w-BN in P63mc, at 10 GPa | GGA-PBEsol | volumetric change -2.451 %
yttrium hexaboride in Pm-3m | r²SCAN | lattice constant a 4.090 Å | mass density 3.732 g/cm³ | ⟨d_NN⟩ 1.823 Å; vs experiment: a = 4.08 Å (CaB6 type), density = 3.67 g/cm³ (CaB6 type)
BaCd3F8 in Pm-3m | LDA | average volume per atom 13.9 Å3/atom
B3N2As in I-4m2, -0.8% biaxial strain parallel to (001) | GGA-PBE | strain energy 1.910 meV/atom | mean in-plane normal stress in the tension-positive convention -4.423 GPa
PbAlGeH in P3m1 | GGA-PBEsol | mass density 6.980 g/cm³ | ⟨d_NN⟩ 2.113 Å | lattice constant a 4.219 Å | c 4.750 Å | mean bond length between the Pb site and its 3 nearest neighbours 2.477 Å
1T-niobium(IV) telluride in P-3m1 | GGA-PBEsol | average volume per atom 25.4 Å3/atom; vs experiment: NbTe2 (C2/m): volume = 26.20 Å³/atom (diffraction)
alpha-zirconium | r²SCAN | average volume per atom 23.5 Å3/atom; vs experiment: volume = 23.28 Å³/atom (diffraction)
GeSiC2 in P-6m2, -2% strain applied along the [1-100] axis | LDA | computed E_g 1.28 eV
InBN2 in P-4m2, (001) in-plane biaxial strain of +1%, no out-of-plane cell relaxation | GGA-PBEsol | ⟨d_NN⟩ 1.787 Å | shortest bond length from B to its first coordination sphere 1.677 Å | maximum first-shell bond length around boron 1.677 Å
MgCaO2 in R-3m | GGA-PBEsol | bulk modulus 132 GPa
2H-elemental silicon, +2.4% [11-20] uniaxial strain, lateral dimensions fixed | GGA-PBEsol | ⟨d_NN⟩ 2.359 Å | shortest bond length from Si to its first coordination sphere 2.359 Å | maximum first-shell bond length around silicon 2.376 Å
LuTlSe2 in R-3m, with the lattice vectors of ScTlSe2 | HSE | computed E_g 1.36 eV
AlB2-type titanium diboride, (0001) in-plane biaxial strain of +2%, no out-of-plane cell relaxation | GGA-PBE | density of states within about 0.2 eV of the Fermi energy 0.138 states/eV per atom | direction-averaged ω_p 3.259 eV | ħω_p,ab 3.325 eV | Drude ħω_p (c-axis component) 3.122 eV | (ρλ)_avg over directions 26.09 10⁻¹⁶ Ω m² | ρ_0λ within the basal plane 24.92 10⁻¹⁶ Ω m²
AlYO3 in P3m1 | GGA-PBEsol | elastic stiffness coefficient c13 64.76 GPa | elastic stiffness coefficient c33 77.76 GPa | elastic stiffness coefficient c44 56.11 GPa | isotropic Poisson ratio (VRH) 0.349 | v_L (polycrystal) 5.652 km s⁻¹ | transverse wave speed c_T in a polycrystalline solid 2.723 km s⁻¹; vs experiment: AlYO3 (Pnma): longitudinal speed of sound = 8.13 km/s (at room temperature, from the elastic moduli and density); AlYO3 (perovskite structure, Pnma): transverse speed of sound = 4.57 km/s (polycrystal)
NaCl-type sodium bromide | r²SCAN+D3(BJ) | average volume per atom 25.6 Å3/atom; vs experiment: volume = 26.65 Å³/atom (305 K, diffraction)
CoAgAl3 in P3m1, with the lattice vectors of CoCuAl3 | revPBE | computed E_g 0.00 eV